{"formula": "TaIrSn", "sg": "#216", "xc": "DFT-r2SCAN", "remark": "without LO-TO splitting", "ω_max(Γ) [cm-1]": 197}
{"formula": "cadmium selenogallate", "sg": "#111", "measured": "CdGa2Se4 (I-4): highest zone-centre phonon = 257 cm⁻¹ (single crystal, room-temperature Raman)", "xc": "DFT (LDA)", "remark": "without LO-TO splitting", "ω_max(Γ) [cm-1]": 271}
{"formula": "PdNiIn2", "sg": "#123", "xc": "PET-OMat-S (machine-learned potential)", "remark": "without LO-TO splitting", "ω_max(Γ) [cm-1]": 158}
{"formula": "Ru2Al3", "sg": "#139", "xc": "DFT-PBEsol", "remark": "without LO-TO splitting", "ω_max(Γ) [cm-1]": 409}
{"formula": "Pb3GeO8", "sg": "#115", "xc": "PET-OMAD-S (machine-learned potential)", "remark": "without LO-TO splitting", "ω_max(Γ) [cm-1]": 663}
{"formula": "Rb2AcBiS4", "sg": "P2/m", "case": "at 4 GPa", "xc": "PET-OMat-S (machine-learned potential)", "remark": "without LO-TO splitting", "ω_max(Γ) [cm-1]": 268}
{"formula": "RbTlHfF6", "sg": "#149", "xc": "vdW-DF3-opt2", "remark": "without LO-TO splitting", "ω_max(Γ) [cm-1]": 563}
{"formula": "Cs4TlF5", "sg": "#79", "xc": "DFT-r2SCAN", "remark": "without LO-TO splitting", "ω_max(Γ) [cm-1]": 223}
{"formula": "KSrRhF6", "sg": "#149", "case": "+0.5% biaxial strain in the (11-20) plane", "xc": "DFT-PBEsol", "remark": "without LO-TO splitting", "ω_max(Γ) [cm-1]": 521}
{"formula": "ordered Al1.5Ga0.5SbBi", "sg": "#42", "case": "-3% uniaxial strain along [010], other dimensions held", "xc": "PET-OMat-S (machine-learned potential)", "remark": "without LO-TO splitting", "ω_max(Γ) [cm-1]": 315}
{"formula": "Pd5Sn", "sg": "#12", "xc": "DFT-PBEsol", "remark": "without LO-TO splitting", "ω_max(Γ) [cm-1]": 220}
{"formula": "RbCaAt3", "sg": "#194", "case": "on the lattice of CsCaAt3", "xc": "r2SCAN+D3(BJ)-ATM", "remark": "without LO-TO splitting", "ω_max(Γ) [cm-1]": 230}
{"formula": "Hf2ZrS4Te2", "sg": "#156", "xc": "r2SCAN+D3(BJ)", "remark": "without LO-TO splitting", "ω_max(Γ) [cm-1]": 315}
{"formula": "CaHfF6", "sg": "#225", "xc": "DFT-r2SCAN", "remark": "doubtful: two programs disagree under PBEsol; without LO-TO splitting", "ω_max(Γ) [cm-1]": 641}
{"formula": "GaAl5P5As", "sg": "#8", "xc": "PET-OMat-S (machine-learned potential)", "remark": "without LO-TO splitting", "ω_max(Γ) [cm-1]": 434}
{"formula": "AgCuHgSiS4", "sg": "I-4", "xc": "DFT-r2SCAN", "remark": "without LO-TO splitting", "ω_max(Γ) [cm-1]": 496}
{"formula": "PbCdSnTe3", "sg": "#156", "xc": "DFT-r2SCAN", "remark": "without LO-TO splitting", "ω_max(Γ) [cm-1]": 129}
{"formula": "LuPb", "sg": "#63", "xc": "PET-MAD-S 1.6 (machine-learned potential)", "remark": "without LO-TO splitting", "ω_max(Γ) [cm-1]": 125}
{"formula": "La2Pt2Mg", "sg": "Immm", "xc": "DFT-HSE06", "remark": "without LO-TO splitting", "ω_max(Γ) [cm-1]": 258}
{"formula": "Y5AlN6", "sg": "#65", "xc": "DFT-r2SCAN", "remark": "without LO-TO splitting", "ω_max(Γ) [cm-1]": 601}
{"formula": "dihafnium silicide", "sg": "#140", "xc": "DFT-PBEsol", "remark": "without LO-TO splitting", "ω_max(Γ) [cm-1]": 354}
{"formula": "CaAg2Se2", "sg": "P-3m1", "xc": "DFT-r2SCAN", "remark": "without LO-TO splitting", "ω_max(Γ) [cm-1]": 190}
{"formula": "ordered VW0.5Mo0.5", "sg": "#225", "case": "at 3 GPa", "xc": "SG4", "remark": "without LO-TO splitting", "ω_max(Γ) [cm-1]": 302}
{"formula": "Ga4SnSb2Te", "sg": "#121", "case": "at 2 GPa", "xc": "DFT-PBEsol", "remark": "without LO-TO splitting", "ω_max(Γ) [cm-1]": 244}
{"formula": "SrZnGa2O5", "sg": "#5", "xc": "DFT-PBEsol", "remark": "without LO-TO splitting", "ω_max(Γ) [cm-1]": 753}
{"formula": "tantalum disilicide", "sg": "#63", "case": "on the lattice of HfSi2", "xc": "DFT-HSE06", "remark": "without LO-TO splitting", "ω_max(Γ) [cm-1]": 374}
{"formula": "BaMg2As2O8", "sg": "#148", "case": "at 6 GPa", "xc": "r2SCAN+D4", "remark": "without LO-TO splitting", "ω_max(Γ) [cm-1]": 928}
{"formula": "Si5C", "sg": "#156", "case": "+1.6% biaxial strain in the (0001) plane, other dimensions held", "xc": "Tersoff (force field)", "remark": "without LO-TO splitting", "ω_max(Γ) [cm-1]": 818}
{"formula": "strontium zincate", "sg": "#62", "case": "at 4 GPa", "xc": "rigid-ion Morse (force field)", "remark": "without LO-TO splitting", "ω_max(Γ) [cm-1]": 781}
{"formula": "2H-elemental silver", "case": "+1.5% shear strain between [11-20] and [0001]", "xc": "DFT-r2SCAN", "remark": "without LO-TO splitting", "ω_max(Γ) [cm-1]": 161}
{"formula": "TiClI3", "sg": "#186", "case": "at 6 GPa", "xc": "HSE06+D3", "remark": "without LO-TO splitting", "ω_max(Γ) [cm-1]": 481}
{"formula": "Ni2Cu2Al", "sg": "I4/mmm", "case": "+1% biaxial strain in the (001) plane", "xc": "EAM (force field)", "remark": "without LO-TO splitting", "ω_max(Γ) [cm-1]": 278}